First-principles data

- CrB-type niobium monoboride: B3LYP formation energy from the elements -0.79 eV per atom
- tetragonal thallium monosulfide (space group I4/mcm, tetragonal): B3LYP formation energy from the elements -0.29 eV per atom; vs measured: formation enthalpy -52.72 kJ/mol (298 K)
- manganese tetraboride (space group P21/c, monoclinic): r²SCAN formation energy from the elements -0.23 eV per atom
- vacancy-ordered double perovskite cesium hexabromostannate (space group Fm-3m, cubic): HSE formation energy from the elements -1.37 eV per atom
- mullite-type Bi2Ga4O9: r²SCAN+rVV10 formation energy from the elements -1.90 eV per atom
- CoCO3 (space group R-3c): GGA-PBEsol formation energy from the elements -1.12 eV per atom; vs measured: formation enthalpy -713 kJ/mol, or -1.48 eV/atom (298 K)
- K2NiF4-type strontium orthotitanate: PET-OMATPES (a learned potential that was trained on r²SCAN), at its own relaxed structure and not DFT's formation energy from the elements -3.33 eV per atom; vs measured: formation enthalpy -2288 kJ/mol (298 K, Kubaschewski's thermochemical tables)
- gamma'-molybdenum monocarbide (space group P63/mmc, hexagonal): r²SCAN formation energy from the elements 0.07 eV per atom; vs measured: MoC (simple hexagonal, P-6m2): formation enthalpy -0.0435 eV/atom (298 K)
- AgTaO3 (space group R3c): rev-vdW-DF2 formation energy from the elements -2.13 eV per atom
- monoclinic lead chromate: r²SCAN formation energy from the elements -1.75 eV per atom; vs measured: formation enthalpy -225.2 kcal/mol (single crystal, 298 K)
- pyrite-type rhodium diselenide: r²SCAN formation energy from the elements -0.46 eV per atom
- C15 HfCo2 (space group Fd-3m): r²SCAN+rVV10 formation energy from the elements -0.28 eV per atom; vs measured: formation enthalpy -118.2 kJ/mol (298 K, direct synthesis calorimetry)
- spinel CdFe2O4 (space group Fd-3m): r²SCAN formation energy from the elements -1.53 eV per atom; vs measured: formation enthalpy -1065 kJ/mol (298 K)
- magnesiochromite (magnesium chromite): revPBE+D3 formation energy from the elements -2.16 eV per atom; vs measured: formation enthalpy -2.6223 eV/atom (spinel, 298 K)
- B1 sodium chloride: SCAN formation energy from the elements -2.12 eV per atom; vs measured: formation enthalpy -411.15 kJ/mol (298.15 K)
- Ga2SnGeS6 (space group Fdd2): BLYP formation energy from the elements -0.50 eV per atom
- K2NiF4-type distrontium ruthenate: GGA-PBEsol formation energy from the elements -2.19 eV per atom
- hexagonal lutetium manganite (space group P63cm, hexagonal): rVV10 formation energy from the elements -2.84 eV per atom
- cubic calcium fluoride: r²SCAN-L formation energy from the elements -4.08 eV per atom; vs measured: formation enthalpy -1215 kJ/mol (298.15 K)
- KAg2SbS4 (space group I-42m, tetragonal): HSE formation energy from the elements -0.47 eV per atom
- magnetoplumbite-type barium hexaferrite: PBE0 formation energy from the elements -1.86 eV per atom
- hexagonal CrH (space group P63/mmc): revPBE formation energy from the elements 0.06 eV per atom; vs measured: formation enthalpy -6 kJ/mol (298 to 423 K)
- tetragonal Heusler Rh2FeSn: r²SCANh formation energy from the elements -0.53 eV per atom
- NiCO3 (space group R-3c): GGA-PBEsol formation energy from the elements -1.16 eV per atom; vs measured: formation enthalpy -1.44 eV/atom (298.15 K)